{"formula": "Sr2Pd4PtSn3", "sg": "P-4m2", "xc": "r2SCAN meta-GGA", "volume [Å³/atom]": 22.3}
{"formula": "triclinic Na₃LiMo₂O₆", "sg": "P1̄", "xc": "r²SCAN+U", "volume [Å³/atom]": 11.1}
{"formula": "orthorhombic RhPt₃Sn", "sg": "Cmcm", "xc": "r2SCAN meta-GGA", "volume [Å³/atom]": 15.8}
{"formula": "tetragonal TlCuMnTe₂", "sg": "I4̄m2", "xc": "r²SCAN+rVV10", "volume [Å³/atom]": 26.2}
{"formula": "tetragonal Rh₃SnB", "sg": "P4/mbm", "xc": "r2SCAN meta-GGA", "volume [Å³/atom]": 13.9}
{"formula": "Pd8Cu3Au8", "sg": "P-1", "xc": "r2SCAN meta-GGA", "volume [Å³/atom]": 15.5}
{"formula": "Li2ZnPdF8", "sg": "Cmmm", "xc": "r2SCAN meta-GGA", "volume [Å³/atom]": 11.1}
{"formula": "monoclinic Rh₂SnAs", "sg": "P2₁/c", "xc": "r2SCAN meta-GGA", "volume [Å³/atom]": 16.9}
{"formula": "monoclinic Cr₄MnGa", "sg": "C2/m", "xc": "r2SCAN meta-GGA", "volume [Å³/atom]": 13.6}
{"formula": "MgSn(SO4)3", "sg": "R3c", "xc": "r2SCAN meta-GGA", "volume [Å³/atom]": 13.9}
{"formula": "SrLa2In3", "sg": "P4/mmm", "xc": "r2SCAN meta-GGA", "volume [Å³/atom]": 31.9}
{"formula": "trigonal Sr₁₀O(PO₄)₆", "sg": "P3", "xc": "r2SCAN meta-GGA", "volume [Å³/atom]": 14.6}
{"formula": "tetragonal Ir₂ZnIn", "sg": "P4/mmm", "xc": "r2SCAN meta-GGA", "volume [Å³/atom]": 15.1}
{"formula": "tetragonal Ca₂Pd₃Ga₄Sn", "sg": "P4̄m2", "xc": "r2SCAN meta-GGA", "volume [Å³/atom]": 19.7}
{"formula": "orthorhombic YBiPdSe₃", "sg": "Cmcm", "xc": "r²SCAN+rVV10", "volume [Å³/atom]": 24.4}
{"formula": "monoclinic Mg₂HfTa₃N₆", "sg": "C2/m", "xc": "r2SCAN meta-GGA", "volume [Å³/atom]": 10.6}
{"formula": "Hf3TiPt4", "sg": "Pm", "xc": "r2SCAN meta-GGA", "volume [Å³/atom]": 18.1}
{"formula": "tetragonal spinel lithium zinc niobate", "sg": "P4₃22", "experiment": "volume = 11.09 Å³/atom (diffraction)", "xc": "r2SCAN meta-GGA", "volume [Å³/atom]": 11.0}
{"formula": "tetragonal TiFe₃Al₂", "sg": "P4/mmm", "xc": "r2SCAN meta-GGA", "volume [Å³/atom]": 12.3}
{"formula": "C10H10B2N4", "sg": "P21/m", "xc": "r²SCAN+rVV10", "volume [Å³/atom]": 9.9}
{"formula": "orthorhombic Zr₆RuCu₅", "sg": "Cmmm", "xc": "r2SCAN meta-GGA", "volume [Å³/atom]": 17.3}
{"formula": "tetragonal MgMn₃Pd₁₂", "sg": "P4/mmm", "xc": "r2SCAN meta-GGA", "volume [Å³/atom]": 14.9}
{"formula": "Ca2CdCl6", "sg": "C2/m", "xc": "r²SCAN+rVV10", "volume [Å³/atom]": 26.6}
{"formula": "triclinic CsCuIBr₆", "sg": "P1", "xc": "r²SCAN+rVV10", "volume [Å³/atom]": 35.2}
{"formula": "orthorhombic Ba₂CeZnS₅", "sg": "Cmc2₁", "xc": "r²SCAN+rVV10", "volume [Å³/atom]": 26.1}
{"formula": "tetragonal SrPd₄SnAs₂", "sg": "P4/mmm", "xc": "r2SCAN meta-GGA", "volume [Å³/atom]": 19.6}
{"formula": "monoclinic Mo₂Mn₄Al₃C₃", "sg": "C2/c", "xc": "r2SCAN meta-GGA", "volume [Å³/atom]": 11.9}
{"formula": "orthorhombic YV₆Ge₆", "sg": "Immm", "xc": "r2SCAN meta-GGA", "volume [Å³/atom]": 15.3}
{"formula": "monoclinic C₃H₁₀Cl₂N₂", "sg": "P2₁/c", "experiment": "volume = 9.76 Å³/atom (173 K, diffraction)", "xc": "r²SCAN+rVV10", "volume [Å³/atom]": 9.3}
{"formula": "CaAg6O8", "sg": "Fm-3m", "xc": "r2SCAN meta-GGA", "volume [Å³/atom]": 16.2}
{"formula": "Ni9SnSb2", "sg": "P4/mmm", "xc": "r2SCAN meta-GGA", "volume [Å³/atom]": 12.6}
{"formula": "monoclinic Sn₄SeS₅", "sg": "C2/m", "xc": "r²SCAN+rVV10", "volume [Å³/atom]": 25.7}